compound & symmetry & system & experiment & theory & remark & result \\
\hline
SrLaRu2Ge2 & P4mm & - & - & PBEsol+DMFT & - & largest lasting moment of a d shell in the paramagnet 0.095 μB; largest instantaneous moment of a d shell 1.459 μB; mass enhancement of the quasiparticles 1.058 \\
Mg2ScPd3 & P4/mmm & - & - & PET-OMat-S (machine-learned potential) & - & bulk modulus 95 GPa \\
C8H12S4 & P-1 & at 1.5 GPa & - & rVV10 & doubtful & hole mass (harmonic mean over directions) 2.192 m_e \\
Cl₄FNa₅ & I4/mmm & fixed Ag₅FCl₄ cell & - & DFT-PBEsol & - & calculated smallest direct gap 4.428 eV \\
Ge₂MnSSe₂ & Imm2 & - & - & DFT (r2SCAN) & - & volume 20.9 Å³/atom \\
AuSb₂Si₄ & C2/m & - & - & RPA@r²SCAN & - & energy of formation 0.32 eV/atom \\
GaNi₇ & I4/mmm & fixed Fe₇Ga cell & - & DFT (r2SCAN) & - & calculated band gap 0.00 eV \\
MnO₃Ti-II & - & 7.5 GPa & MnO3Ti (II, R3c) at ambient pressure: a = 5.205, c = 13.699 Å (298 K); MnO3Ti (LiNbO3 structure (MnO3Ti-II), R3c) at ambient pressure: density 4.68 g/cm³ & DFT (r2SCAN) & - & lattice constant a 5.124 Å; lattice constant c 13.56 Å; density 4.874 g/cm³; mean distance to the nearest neighbour 1.905 Å; shortest distance from O to its first shell of neighbours 1.867 Å; longest distance from O to its first shell of neighbours 2.227 Å \\
Cr₂Ru & Fd-3m & 3 GPa & - & CHGNet 0.3.0 (machine-learned potential) & - & volume 12.2 Å³/atom \\
hexagonal diamond Si & - & - & Si (Fd-3m): electron mass 0.26 mₑ (a conductivity mass) & DFT-PBEsol & doubtful: the gap is so narrow that the bands may be inverted & mean electron mass 0.27 m_e \\
BaO₃Sb & C2/m & uniaxial strain ∥ [001]: +1.5% & - & DFT-PBEsol & doubtful & hole mass (harmonic mean over directions) 0.635 m_e \\
dolomite-type Cd₀.₅Mg₀.₅CO₃ & - & - & - & DFT (r2SCAN) & - & energy of formation -1.89 eV/atom \\
ordered W₀.₅Mo₀.₅Ru & P4/mmm & - & - & SevenNet-l3i5 (machine-learned potential) & - & shear modulus (Hill average) 67.01 GPa; Young's modulus (Hill average) 185.7 GPa; elastic constant C11 407.8 GPa; elastic constant C12 135.6 GPa; elastic constant C13 254.3 GPa; elastic constant C33 356.9 GPa \\
BiFTe & P6₃mc & - & - & PET-MAD-S 1.6+D3(BJ) (machine-learned potential) & - & shear modulus (Hill average) 10.46 GPa; Young's modulus (Hill average) 28.25 GPa; elastic constant C11 78.16 GPa; elastic constant C12 31.07 GPa; elastic constant C13 17.22 GPa; elastic constant C33 31.67 GPa \\
WNi3AlGa & P4mm & - & - & DFT-PBEsol & - & volume 12.1 Å³/atom \\
TeZn & Pnma & - & TeZn (F-43m): Debye temperature 225 K (from low-temperature elastic constants, on a single crystal) & rev-vdW-DF2 & - & elastic Debye temperature 163.2 K \\
Al₁₀TaTi & R-3 & (11-20)-plane biaxial strain: -1.5%, cell clamped out of plane & - & DFT-PBEsol & - & density of states within about 0.4 eV of the Fermi level 0.442 states/eV per atom; energy relative to the unstrained cell 6.514 meV/atom; mean in-plane stress, positive in tension -4.421 GPa \\
AuPdSb₂Yb₂ & P-4m2 & - & - & DFT-PBEsol & - & elastic constant C44 37.40 GPa; Poisson's ratio (Hill average) 0.312; longitudinal speed of sound in a polycrystal 3.486 km/s; transverse speed of sound in a polycrystal 1.822 km/s; elastic Debye temperature 210.9 K \\
MnSe₄Si & C2/m & (100) biaxial strain, ε = +1% & - & rVV10 & - & density of states within about 0.2 eV of the Fermi level 0.233 states/eV per atom; spin polarisation near the Fermi level -17.26 %; largest spin moment on one atom 2.860 μB; energy relative to the unstrained cell 1.508 meV/atom; mean in-plane stress, positive in tension 1.159 GPa \\
ordered Mg₀.₅Cd₀.₅TlF₃ & P4/mmm & 3 GPa & - & DFT (r2SCAN) & - & calculated smallest direct gap 4.346 eV \\
Mo₈Nb₂Ta & C2/m & (001) biaxial strain, ε = -1% & - & PET-OMat-S (machine-learned potential) & - & energy relative to the unstrained cell 3.398 meV/atom; mean in-plane stress, positive in tension -3.283 GPa \\
AgPd₅ & C2/m & - & - & PET-OMat-S (machine-learned potential) & - & volume 15.7 Å³/atom \\
AsGa₂In₄P₅ & P3m1 & uniaxially strained by +4.5% along [1-100], zero transverse strain & - & DFT-PBEsol & - & energy relative to the unstrained cell 16.63 meV/atom; uniaxial stress, positive in tension 4.834 GPa \\
In5SbAs4 & I4/mmm & - & - & hybrid DFT (HSE06) & - & density of states within about 0.2 eV of the Fermi level 0.453 states/eV per atom \\